| Compound | Symmetry | System | experiment | Functional | Remark | Result |
|---|---|---|---|---|---|---|
| Sr2AlNbO6 | P4/mmm | P4/mmm order with 33% unlike pairs | - | r2SCANh | - | calculated band gap 1.7 eV |
| Ruddlesden-Popper Ba2ZrO4 | I4/mmm | - | - | PBEsol | - | calculated band gap 3.0 eV |
| Ag1 Ba4 Ni1 O8 | Cmmm, orthorhombic | - | - | PBEsol | - | formation energy -1.9 eV/atom |
| Co2 Si3 W1 | P-4m2, tetragonal | +1.6% biaxial strain parallel to (001), zero out-of-plane strain | - | r2SCAN | - | calculated band gap 0.4 eV |
| Pt1 S4 Sn1 | P2/m, monoclinic | - | - | r2SCAN+rVV10 | - | formation energy -0.6 eV/atom |
| Cu2 Ge1 Hg1 Te4 | C2, monoclinic | - | - | PET-MAD-S 1.6 (machine-learned potential) | - | energy relative to the I-42m order 15.36 meV/atom |
| Ba3 Ge2 Hg4 | C2/m, monoclinic | - | - | r2SCAN | - | volume 31 Å³/atom |
| In5GaP5As | Pmm2 | - | - | PBEsol | - | volume 25 Å³/atom |
| Ga1 Ir1 Ru1 Zn1 | F-43m, cubic | (110) biaxial strain, ε = -1% | - | PBEsol | - | volume 13 Å³/atom |
| orthorhombic PbCl2 | - | applied [010]–[100] shear of +2.25% | unstrained PbCl2 (orthorhombic, Pnma): band gap 4.86 eV (5 K, from n=1 and n=2 excitons, assumed hydrogenic, exciton series) | LDA | - | calculated band gap 3.6 eV |
| Hf1 S2 Te2 Zr1 | - | sheet | - | r2SCAN | doubtful: the k-mesh, or the interpolation on it, may be too coarse; without LO-TO splitting | highest zone-center phonon 298 cm-1 |
| Cu7 Rh2 | P-31m, trigonal | - | - | HSE06 | - | volume 12 Å³/atom |
| tetrataenite (NiFe) | - | +3% uniaxial deformation along [100] | unstrained NiFe (alloy, Fm-3m): saturation moment per atom 1.64 μB (magnetic induction) | LDA | not the ground state | magnetic moment 0.0 μB/atom |
| SrLi2Ni | Cmcm | - | - | PBEsol | - | bulk modulus 27 GPa |
| Mo3 Pd1 | Pm-3n, cubic | in the unit cell of Nb3Pd | - | HSE06 | - | calculated band gap 0.0 eV |
| Ge4 Sc8 Se3 Te1 | R-3m, rhombohedral | - | - | PET-OMat-S (machine-learned potential) | - | lowest optical phonon at the zone centre (negative if imaginary) 85.54 cm⁻¹ |
| O6 Sn1 Y2 Zn1 | C2/m, monoclinic | - | - | r2SCAN | - | calculated band gap 3.2 eV |
| As1 Mn1 Ni2 | P4/mmm, tetragonal | (001) biaxial strain, ε = -1.6% | - | PET-OMat-S (machine-learned potential) | - | volume 12 Å³/atom |
| Au4 Cd3 Nb2 | P-3m1, trigonal | - | - | SOGGA | - | formation energy 0.0 eV/atom |
| F6 Mg1 Mn1 Rb2 | Fm-3m, cubic | FM ordering | - | PBEsol | - | formation energy -2.9 eV/atom |
| B2 RhTi | - | - | RhTi (P4/mmm): volume 14.60 Å³/atom (diffraction) | rSCAN | - | volume 15 Å³/atom |
| Co1 Cu1 Ru2 W4 | Amm2, orthorhombic | +2% strain along [001], no Poisson relaxation | - | PBEsol | - | calculated band gap 0.0 eV |
| C1 Co1 Ga1 Mo1 | P-3m1, trigonal | - | - | PET-OMat-S (machine-learned potential) | - | lowest optical phonon at the zone centre (negative if imaginary) 71.78 cm⁻¹ |
| Al1 Bi1 In5 P5 | P3m1, trigonal | - | - | GFN1-xTB (tight binding) | - | shear modulus (Hill average) 21.00 GPa; Young's modulus (Hill average) 56.38 GPa; elastic constant C11 91.96 GPa; elastic constant C12 44.71 GPa; elastic constant C13 40.42 GPa; elastic constant C33 101.7 GPa |